SnC (tin carbide) in P4_2/mnm, [001] axis strained uniaxially by +1%
functional: r2SCAN+D3(BJ)-ATM
remark: doubtful
total (electronic + ionic) dielectric constant: 12

LiGaTe2 (lithium gallium telluride) in R-3m
functional: r2SCAN+D4
atomic volume: 24 Å3/atom

BaPdO3 in P6_322
functional: DFT (r2SCAN)
reciprocal of the direction-averaged inverse hole effective mass: 2.235 mₑ

EuMnSbF in Pmmn, at 1.5 GPa
functional: DFT (r2SCAN)
largest local spin magnetic moment μ_spin: 6.787 μB

Cs2MgH4 in I4/mmm, +1.2% biaxial strain in the (100) plane
functional: DFT (r2SCAN)
atomic volume: 20 Å3/atom
measured: unstrained Cs2MgH4 (Pnma): volume 23.59 Å³/atom (diffraction)

CaC2-type barium peroxide, (110)-plane biaxial strain: -1.5%
functional: G0W0+BSE
Eb (lowest direct exciton): 0.609 eV
real part of the complex refractive index at 589 nm with excitonic effects: 1.869
measured: unstrained BaO2 (I4/mmm): refractive index 1.85 (at 589 nm, greatest principal value)

tetragonal WO3 in P4/ncc, -2% biaxial strain in the (001) plane
functional: DFT (r2SCAN)
remark: doubtful
shortest center-to-vertex distance in the O coordination polyhedron: 1.734 Å

MgCdSi2As4 in I-4
functional: PET-MAD-S 1.6+D3(BJ) (machine-learned potential)
lowest zone-center optical phonon frequency (negative if imaginary): 68.08 cm-1
κl,avg (300 K): 11.10 W/m-K
κL (⊥ c, 300 K): 11.45 W/m-K
phonon thermal conductivity along the c-axis at 300 K: 10.39 W/m-K
mean phonon thermal conductivity κph at 300 K, excluding phonon-isotope scattering: 11.32 W/m-K

Y3Ru2Zn in P4/mmm
functional: PET-OMat-S (machine-learned potential)
bulk modulus B: 82 GPa

CsKSe in R-3m
functional: TPSSh
theoretical smallest valence-to-conduction band gap at the same k-point: 3.103 eV

RuTiAl in I4mm
functional: SevenNet-l3i5 (machine-learned potential)
Hill-averaged shear modulus GH: 22.60 GPa
Hill-averaged Young's modulus: 64.66 GPa
elastic modulus C11: 185.0 GPa
elastic modulus C12: 174.7 GPa
elastic modulus C13: 129.1 GPa
elastic modulus C33: 177.3 GPa

Pt3MoSe2Te6 in P3m1
functional: r2SCAN+rVV10
atomic volume: 25 Å3/atom

rock-salt CaSe in Fm-3m, +1.5% uniaxial strain along [111]
functional: optB88-vdW
atomic volume: 26 Å3/atom

Co4CdInGe4 in C2/m
functional: DFT (PBEsol)
remark: doubtful: the cell and its end members may not have kept one structure
alloy formation enthalpy from the P-3m1 parent compounds Co2CdGe2 and Co2InGe2: -3.979 meV atom⁻¹

Mo3B4 in Immm
functional: r2SCAN+D3(BJ)-ATM
atomic volume: 10 Å3/atom

RaGa2H6 in R3m
functional: DFT (PBEsol)
theoretical band gap: 2.6 eV

FeCo2Ga in Fm-3m, (001)-plane biaxial strain: +1.6%
functional: hybrid DFT (HSE06)
remark: without LO-TO splitting
top zone-centre optical mode: 254 cm-1

La2Ni3Sn in P-6m2
functional: SevenNet-l3i5 (machine-learned potential)
remark: without LO-TO splitting
top zone-centre optical mode: 243 cm-1

Cu2NbAs2 in P-3m1
functional: hybrid DFT (HSE06)
bulk modulus B: 128 GPa

LaCoP in I4_1md
functional: DFT (r2SCAN)
remark: doubtful: a missing or small moment may come from starting with too little spin, or none
theoretical density: 6.734 g/cc
nearest-neighbor distance averaged over all atoms: 2.524 Å
a: 4.075 Å
cell length c: 13.59 Å
avg. NN distance at the Co site (3 neighbors): 2.310 Å

RbKAg2Se2 in P-3m1
functional: DFT (LDA)
atomic volume: 26 Å3/atom

La2CF2 in P-3m1
functional: DFT (PBEsol)
Debye temperature (elastic): 360.4 K

ordered MgS0.25Se0.75 in Pm-3m, +1.6% strain along the [110] axis, no transverse cell relaxation
functional: DFT (r2SCAN)
total energy per atom referenced to zero strain: 2.024 meV atom⁻¹
σ (uniaxial, tension positive): 2.079 GPa

Sc2CuAl3 in P-6m2
functional: MACE-MPA-0 (machine-learned potential)
E_form: -0.4 eV per atom